When KSrCO3F (P-6m2) is measured, the optical gap is 6.36 eV (single crystal, UV transmission cut-off wavelength). With MS2, we obtain for KSrCO3F (P-6m2) a theoretical lowest direct bandgap of 4.564 eV.
With HSE06, we obtain for Y2SbTe (R3m, rhombohedral) a ΔH_f of -1.5 eV per atom.